We ran r2SCAN on CoFeTiSi [R-3m, #166] and found that its atomic volume is 11.5 Å3/atom.

When Cu2SiO3 [Immm] is calculated with r2SCAN, the atomic volume is 16.8 Å3/atom.

We ran PBEsol on MoPd [P4/nmm] and found that its atomic volume is 14.8 Å3/atom.

When TiCo8Se18 [R-3m, #166] is calculated with r2SCAN+rVV10, the atomic volume is 18.4 Å3/atom.

We ran r2SCAN+rVV10 on Sn2Ag2Ca3P4 [P-3m1, #164] and found that its atomic volume is 23.4 Å3/atom.

We ran HSE06 on HfY11Ge6Se6 [C2, #5] and found that its atomic volume is 24.3 Å3/atom.

When B3AsP2 [Cc, #9] is calculated with r2SCAN+rVV10, the atomic volume is 12.2 Å3/atom.

We ran r2SCAN+rVV10 on Pb8Tb18MgI18 [P-3m1] and found that its atomic volume is 35.2 Å3/atom.

We ran r2SCAN on Al3LaC3 [P6_3mc, #186] and found that its atomic volume is 13.5 Å3/atom.

We ran r2SCAN on Mo4BaNa3O12 [Im-3, #204] and found that its atomic volume is 11.9 Å3/atom.

We ran r2SCAN on AlPtSc [Pnma, #62] and found that its atomic volume is 17.5 Å3/atom.

We ran HSE06+D3 on Y2Te3 [R-3m, #166] and found that its atomic volume is 32.2 Å3/atom.

We ran r2SCAN on Sn2Ac2O7 [Fd-3m, #227] and found that its atomic volume is 14.8 Å3/atom.

When GaCuLa4P2F2 [P6_3/mmc, #194] is calculated with r2SCAN, the atomic volume is 22.9 Å3/atom.

We ran r2SCAN on IrTiO4 [Cmmm, #65] and found that its atomic volume is 10.6 Å3/atom.

We ran r2SCAN on In2SrS4 [Fddd, #70] and found that its atomic volume is 26.3 Å3/atom. When it is measured, the volume is 25.66 Å³/atom (diffraction).

When Mn2Hg29Li4Se32 [Cm, #8] is calculated with r2SCAN+rVV10, the atomic volume is 27.7 Å3/atom.

We ran r2SCAN on HfPtGe [Pnma] and found that its atomic volume is 16.8 Å3/atom.

When HgCu15LaSr39O64 [C2, #5] is calculated with r2SCAN+U, the atomic volume is 14.3 Å3/atom.

When Zr3TaBN3 [Cmcm] is calculated with r2SCAN, the atomic volume is 11.9 Å3/atom.

When GaAuO2 [I-4m2, #119] is calculated with r2SCAN, the atomic volume is 14.7 Å3/atom.

When In4Au11AgPd20Ti4 [P2/m, #10] is calculated with r2SCAN, the atomic volume is 16.1 Å3/atom.

We ran r2SCAN on Ba12Ru2O15 [C2/m] and found that its atomic volume is 19.2 Å3/atom.

We ran r2SCAN on CoLa2LiO6 [R-3, #148] and found that its atomic volume is 11.1 Å3/atom.